DFT results

Calculations on Ni1 O15 V9 (P-1) with r2SCAN yield a volume of 9.9 A^3/atom.
With r2SCAN, we obtain for AuCu3-type UGe3 (Pm-3m) a volume of 19.0 A^3/atom. Experiment gives it a volume of 18.60 Å³/atom (diffraction).
Calculations on Ba2ZnO3 (C2/c) with r2SCAN yield a volume of 17.4 A^3/atom. As measured, it has a volume of 17.36 Å³/atom (diffraction).
Calculations on Al16 Co1 Ga8 In7 O48 (C2) with r²SCANh yield a volume of 11.4 A^3/atom.
Calculations on Au3 Ba1 In3 (Pmmn) with r2SCAN yield a volume of 24.3 A^3/atom.
Calculations on Zr2BN (R-3m) (no spin) with r2SCAN yield a volume of 13.3 A^3/atom.
Calculations on Ga16 Pb7 Se16 Te16 Zn1 (P1) with PBEsol yield a volume of 28.5 A^3/atom.
With r2SCAN, we obtain for AuSbS (Pnma) a volume of 26.4 A^3/atom.